DFT results

Calculations on KCd2GaSe4 (space group I-4) with r2SCAN meta-GGA (remark: doubtful) yield a static dielectric constant of 9.5.
With GGA-PBEsol, we obtain for Sc2O (space group P63mc) a lowest optical phonon at the zone centre (negative if imaginary) of 38.66 cm⁻¹.
With GGA-PBEsol, we obtain for HfVAl2 (space group P4/mmm) a volume of 16.1 Å³/atom.
When BP (F-43m) is measured, the smallest direct gap is 4.25 eV (film, photo- and electroreflectance). With DFT-LDA, we obtain for wurtzite BP (space group P63mc) (uniaxial strain ε = -0.8% along [0001]) a theoretical smallest direct gap of 2.684 eV.
Calculations on PbZn3Se2STe (space group Cm) with TPSSh yield a theoretical smallest direct gap of 2.305 eV.
Calculations on TiWGe (space group I4mm) with HSE06 hybrid DFT yield a volume of 15.3 Å³/atom.
With SevenNet-0 (machine-learned potential), we obtain for SrPbSn2O6 (space group R3) (+0.8% uniaxial strain along [0001]) an energy relative to the unstrained cell of 0.196 meV/atom and a uniaxial stress, positive in tension of 0.501 GPa.
Calculations on ordered Cs0.5Rb0.5Au (space group P4/mmm) with r2SCAN+D3(BJ) yield a volume of 35.2 Å³/atom.
With WC, we obtain for BaTeF6 (space group Fm-3m) a hole mass (harmonic mean over directions) of 0.911 m_e.
With DFT-LDA, we obtain for InGaP2O8 (space group C2) (remark: doubtful) a hole mass (harmonic mean over directions) of 3.472 m_e.
Calculations on Sr2AuSb (space group P4/mmm) with PET-OMat-S (machine-learned potential) yield a lowest optical phonon at the zone centre (negative if imaginary) of 12.59 cm⁻¹.
With PET-OMAD-S (machine-learned potential), we obtain for Ta2VB4 (space group Immm) (remark: without LO-TO splitting) a highest zone-center phonon of 926 cm-1.
Calculations on CsNaZrF6 (space group P312) with PET-MAD-S 1.6 (machine-learned potential) yield a volume of 20.7 Å³/atom.
Calculations on K2BaSnI6 (space group R3) (uniaxial strain ε = -1.6% along [11-20]) with GGA-PBEsol yield a volume of 47.0 Å³/atom.
Calculations on CuAuCdGeTe4 (space group I-4) with r2SCAN meta-GGA (remark: without LO-TO splitting) yield a highest zone-center phonon of 214 cm-1.
With r2SCAN meta-GGA, we obtain for AgMgAlTe3 (space group Cm) a mean distance from the Mg site to its 4 nearest neighbours of 2.789 Å.